| formula | space group | functional | remark | result | measured |
|---|---|---|---|---|---|
| BaAl2HfO6 | P21/m | MACE-MPA-0 (machine-learned potential) | - | Hill-averaged shear modulus GH 27.37 GPa; modulus of elasticity (Hill average) 72.71 GPa | - |
| BrIK2O6 | Cm | MACE-MPA-0 (machine-learned potential) | - | Hill-averaged shear modulus GH 10.26 GPa; modulus of elasticity (Hill average) 25.58 GPa; isotropic Poisson ratio (VRH) 0.247; isotropic aggregate VP 3.058 km s⁻¹; vt (polycrystal) 1.773 km s⁻¹; elastic-constant Debye temperature TD 218.1 K | - |
| Fe3Mn3ScSn6 | P6mm | SevenNet-0 (machine-learned potential) | - | Hill-averaged shear modulus GH 36.05 GPa; modulus of elasticity (Hill average) 95.90 GPa; elastic stiffness constant C11 143.6 GPa; elastic stiffness constant C12 66.29 GPa; elastic stiffness constant C13 59.61 GPa; elastic stiffness constant C33 192.8 GPa | - |
| PbGe2SiO8 | P2 | SevenNet-l3i5 (machine-learned potential) | - | Hill-averaged shear modulus GH 65.22 GPa; modulus of elasticity (Hill average) 173.3 GPa; isotropic Poisson ratio (VRH) 0.329; isotropic aggregate VP 6.093 km s⁻¹; vt (polycrystal) 3.079 km s⁻¹; elastic-constant Debye temperature TD 473.4 K | - |
| HfO2 | P42/nmc | MACE-MPA-0+D3(BJ) (machine-learned potential) | - | Hill-averaged shear modulus GH 57.35 GPa; modulus of elasticity (Hill average) 156.0 GPa; energy difference ΔE with respect to the P21/c phase 36.32 meV/atom; isotropic Poisson ratio (VRH) 0.360 | HfO2 (P21/c): shear modulus 109.2 GPa (powder, sonic resonance at room temperature); HfO2 (phase not stated): Young's modulus 220 GPa, Poisson's ratio 0.2 |
| Hg4Se3Te | P-43m | PET-OMAD-S (machine-learned potential) | - | Hill-averaged shear modulus GH 13.63 GPa; modulus of elasticity (Hill average) 37.30 GPa; elastic stiffness constant C11 57.13 GPa; elastic stiffness constant C12 42.42 GPa; elastic stiffness constant C44 20.57 GPa; isotropic Poisson ratio (VRH) 0.369 | - |
| Al2Pb | I4/mmm | PET-OMAD-S (machine-learned potential) | doubtful: it relaxed to a cell whose proportions differ from the given one's by over 8% | Hill-averaged shear modulus GH 10.58 GPa; modulus of elasticity (Hill average) 29.83 GPa; elastic stiffness constant C11 72.87 GPa; elastic stiffness constant C12 45.16 GPa; elastic stiffness constant C13 47.51 GPa; elastic stiffness constant C33 66.90 GPa | - |
| FePd | R-3m | EAM (force field) | not the ground state | Hill-averaged shear modulus GH 51.41 GPa; modulus of elasticity (Hill average) 139.1 GPa; elastic stiffness constant C11 255.0 GPa; elastic stiffness constant C12 127.7 GPa; elastic stiffness constant C13 99.94 GPa; elastic stiffness constant C33 251.5 GPa | - |
| AsRuSb | Pmn2_1 | rev-vdW-DF2 | - | Hill-averaged shear modulus GH 87.16 GPa; modulus of elasticity (Hill average) 212.9 GPa; isotropic Poisson ratio (VRH) 0.221; isotropic aggregate VP 5.411 km s⁻¹; vt (polycrystal) 3.237 km s⁻¹; elastic-constant Debye temperature TD 394.1 K | - |
| ZnCdGe2O6 | R3 | MACE-MPA-0 (machine-learned potential) | - | Hill-averaged shear modulus GH 42.83 GPa; modulus of elasticity (Hill average) 112.0 GPa; elastic stiffness constant C11 277.7 GPa; elastic stiffness constant C12 116.0 GPa; elastic stiffness constant C13 28.67 GPa; elastic stiffness constant C33 105.8 GPa | - |
| W4Ag | I4/mmm | EAM (force field) | - | Hill-averaged shear modulus GH 112.9 GPa; modulus of elasticity (Hill average) 295.6 GPa; elastic stiffness constant C11 442.4 GPa; elastic stiffness constant C12 205.3 GPa; elastic stiffness constant C13 206.6 GPa; elastic stiffness constant C33 276.6 GPa | - |
| As2In5P3 | R3m | GFN1-xTB (tight binding) | - | Hill-averaged shear modulus GH 19.72 GPa; modulus of elasticity (Hill average) 53.44 GPa; elastic stiffness constant C11 92.05 GPa; elastic stiffness constant C12 48.99 GPa; elastic stiffness constant C13 42.96 GPa; elastic stiffness constant C33 97.29 GPa | - |